First-principles data

formula & symmetry & case & method & remark & result & observed \\
\hline
Fe1 Ge3 Mn3 & Cm, no. 8 & - & r2SCAN & - & magnetic moment per atom 0.00 μB/atom & - \\
NbWO4 & I41md & - & r²SCAN+U & - & formation energy from the elements -2.44 eV/atom & - \\
O6 Ru1 Y2 Zn1 & P2₁2₁2₁, no. 19 & - & r2SCAN & the magnetic order is undecided & magnetic moment per atom 0.10 μB/atom & - \\
B1 Ni2 Pd6 & Pmmm, no. 47 & - & PBEsol & - & crystallographic density D_x 10.89 g/cc; energy relative to competing phases 60 meV per atom; density of states at the Fermi energy 1.01 per eV per atom & - \\
CuIn2AsSe2 & I-4m2 & - & r²SCANh & - & formation energy from the elements -0.54 eV/atom & - \\
Li2BaGa2Ge2 & R-3m & - & r2SCAN & - & mean atomic volume 20.5 Å^3/atom & - \\
Al2WO5 & P-1 & - & HSE06 & - & computed direct band gap 2.28 eV; crystallographic density D_x 6.03 g/cc & - \\
Ca1 O7 Si2 Sr2 & P4̄2₁m, no. 113 & - & r2SCAN & - & bulk modulus K 71 GPa & - \\
FePd2ZnAs & P4/nmm & (001) surface & r2SCAN & - & surface energy γ 0.98 J m-2 & - \\
spinel-type Fe₂AlO₄ & - & - & r²SCAN+U & - & crystallographic density D_x 4.72 g/cc; energy relative to competing phases 63 meV per atom & - \\
Bi1 O1 Y1 & P4/nmm, no. 129 & - & PET-MAD, harmonic, on a structure that the potential relaxed and DFT didn't & - & MLIP-predicted lowest ω_opt(Γ) (< 0 if imaginary) 9 cm-1; highest Γ-point phonon frequency without LO-TO splitting (machine-learning potential) 624 cm-1; lowest cell-doubling zone-boundary phonon frequency (MLIP, imaginary modes shown as negative) -28 cm-1; largest imaginary phonon frequency from a machine-learning potential (given as negative, 0 if none) -28 cm-1; maximum phonon frequency (machine-learning potential) 624 cm-1 & - \\
Fe2 O9 W2 & Cmc2₁, no. 36 & - & r²SCAN+U & - & mean atomic volume 14.3 Å^3/atom & - \\
In1 Se1 & C2/m, no. 12 & - & r²SCAN+rVV10 & - & bulk modulus K 14 GPa & In1 Se1 (3-layer polytype, R3m): bulk modulus 35 GPa (ultrasonic measurement) \\
Ag2 Cr1 Si1 & P4/nmm, no. 129 & - & r2SCAN & - & crystallographic density D_x 8.33 g/cc; energy relative to competing phases 66 meV per atom; E_coh 3.53 eV/atom; density of states at the Fermi energy 0.24 per eV per atom & - \\
Cr1 Ru3 Si4 & R3, no. 146 & double counting: fixed, bands: pbesol, kelvin: 600 & PBEsol+DMFT at 600 K with a fixed double counting, paramagnetic & - & DMFT-calculated electronic gap of the paramagnet 0.0 eV; DFT+DMFT mass enhancement factor 2.19; DMFT Sommerfeld coefficient per mole of formula units 36.3 mJ/(mol K²); long-time local moment from DMFT 1.40 μ_B; instantaneous local moment (DFT+DMFT) 2.32 μ_B & - \\
Ga1 Lu1 O1 & Cmcm, no. 63 & - & r2SCAN & - & mean atomic volume 17.1 Å^3/atom & - \\